{"formula": "Hf1 N3 Nb1 V1", "sg": "Cm", "xc": "PET-OMAD-S (machine-learned potential)", "bulk modulus [GPa]": 281}
{"formula": "hexagonal CoNiP", "sg": "P-62m", "xc": "r2SCAN meta-GGA", "lowest optical phonon at the zone centre (negative if imaginary) [cm⁻¹]": 22.52}
{"formula": "Al4 Cl4 S1 Se3", "sg": "P3m1", "xc": "rVV10", "volume [Å³/atom]": 25.6}
{"formula": "Se1 Ti1", "sg": "P63/mmc", "xc": "r2SCAN meta-GGA", "volume [Å³/atom]": 17.2, "experimental value": "volume 17.06 Å³/atom (diffraction)"}